Simulation summary

When ZnI2 in P-3m1 (on the lattice of ZnAt2) is calculated with HSE06+D3 (remark: without LO-TO splitting), the highest optical phonon frequency at Γ is 150 cm⁻¹.
We ran MACE-MPA-0 (machine-learned potential) on ScMnNiPt in F-43m (in the ScMnRhPt lattice) (remark: without LO-TO splitting) and found that its highest optical phonon frequency at Γ is 225 cm⁻¹.
When Zn2SiO4 in P-3m1 is calculated with DFT-PBEsol (remark: without LO-TO splitting), the highest optical phonon frequency at Γ is 911 cm⁻¹.
When In3AlAs3Sb in R3m is calculated with MACE-MPA-0 (machine-learned potential) (remark: without LO-TO splitting), the highest optical phonon frequency at Γ is 285 cm⁻¹.
When Hf2V2CN3 in Cmmm is calculated with DFT-PBEsol (remark: without LO-TO splitting), the highest optical phonon frequency at Γ is 750 cm⁻¹.
When ZrMoZn4 in F-43m (-0.5% biaxial strain in the (111) plane) is calculated with DFT-r2SCAN (remark: without LO-TO splitting), the highest optical phonon frequency at Γ is 325 cm⁻¹.
As measured, FeSi (P213) has a highest zone-centre phonon of 466 cm⁻¹ (cubic, single crystal, 20 K, infrared reflectivity with Kramers-Kronig analysis). When B20 iron monosilicide is calculated with DFT-r2SCAN (remark: without LO-TO splitting), the highest optical phonon frequency at Γ is 486 cm⁻¹.
We ran PET-MAD-S 1.6 (machine-learned potential) on Na2In2S3Se in C2 (in the Ag2In2S3Se lattice) (remark: without LO-TO splitting) and found that its highest optical phonon frequency at Γ is 351 cm⁻¹.